First-principles data

At the PBE level, CrMoN2 in Pmm2 shows a density of states within about 0.2 eV of the Fermi level of 0.654 states/eV per atom and a mean Fermi velocity of 3.380 10⁵ m/s.
According to vdW-DF2, Ag3Sb in P-6m2 (+2% biaxial strain in the (0001) plane, other dimensions held) (remark: doubtful) has a density of states within about 0.2 eV of the Fermi level of 0.412 states/eV per atom and a mean Fermi velocity of 8.453 10⁵ m/s.
According to PBE, Hf2ZrTiSi4 in Pm (+1.5% biaxial strain in the (100) plane) has a density of states within about 0.2 eV of the Fermi level of 0.249 states/eV per atom.
According to LDA, VMoC2 in P4/mmm has a density of states within about 0.2 eV of the Fermi level of 0.531 states/eV per atom and a mean Fermi velocity of 5.692 10⁵ m/s.
According to WC, ZrN in P6_3/mmc ((0001) plane strained biaxially by +0.8%) has a density of states within about 0.2 eV of the Fermi level of 0.260 states/eV per atom.
According to r2SCAN, NiCuAl2 in R3m has a density of states within about 0.2 eV of the Fermi level of 0.440 states/eV per atom and a mean Fermi velocity of 5.384 10⁵ m/s.
According to revPBE, AgInSi in I4mm has a density of states within about 0.2 eV of the Fermi level of 0.407 states/eV per atom and a mean Fermi velocity of 10.40 10⁵ m/s.
At the LAK level, Pd3Ru2PtSi3 in Amm2 ((001)-plane biaxial strain: +2%, cell clamped out of plane) shows a density of states within about 0.2 eV of the Fermi level of 0.509 states/eV per atom.
According to GFN1-xTB (tight binding), Mo2CoS4 in C2/m ((010)-plane biaxial strain: -2.25%, cell clamped out of plane) has a density of states within about 0.2 eV of the Fermi level of 0.705 states/eV per atom, an energy relative to the unstrained cell of 13.63 meV/atom and a mean in-plane stress, positive in tension of -6.529 GPa.
At the PBEsol level, CoNi3Ge2Si2 in Pm (same cell size and shape as PdNi3Ge2Si2) shows a density of states within about 0.2 eV of the Fermi level of 0.322 states/eV per atom.
At the LDA level, Na2PdH2 in I4/mmm shows a density of states within about 0.2 eV of the Fermi level of 0.085 states/eV per atom.
According to r2SCAN, TiTa3Nb2C3 in Cm ((001) plane strained biaxially by +2%) has a density of states within about 0.2 eV of the Fermi level of 0.479 states/eV per atom, an energy relative to the unstrained cell of 15.37 meV/atom and a mean in-plane stress, positive in tension of 8.538 GPa.
According to PBEsol, NiAs-type TiSb in P6_3/mmc has a density of states within about 0.2 eV of the Fermi level of 0.905 states/eV per atom and a mean Fermi velocity of 2.514 10⁵ m/s.
According to PBE, CaSc2NbO6 in R32 has a density of states within about 0.2 eV of the Fermi level of 0.426 states/eV per atom.
At the PBEsol level, Mo2Ti2Si3Ge in Pm (+1% biaxial strain in the (001) plane, other dimensions held) shows a density of states within about 0.2 eV of the Fermi level of 0.515 states/eV per atom, an energy relative to the unstrained cell of 2.891 meV/atom and a mean in-plane stress, positive in tension of 3.122 GPa.
According to PBEsol, marcasite-type CrSb2 has a density of states within about 0.2 eV of the Fermi level of 0.564 states/eV per atom, a spin polarisation near the Fermi level of -88.24 % and a largest spin moment on one atom of 1.985 μB. Experimentally, CrSb2 (Pnnm) has an ordered moment of 1.94 μB (marcasite, for Cr, neutron diffraction).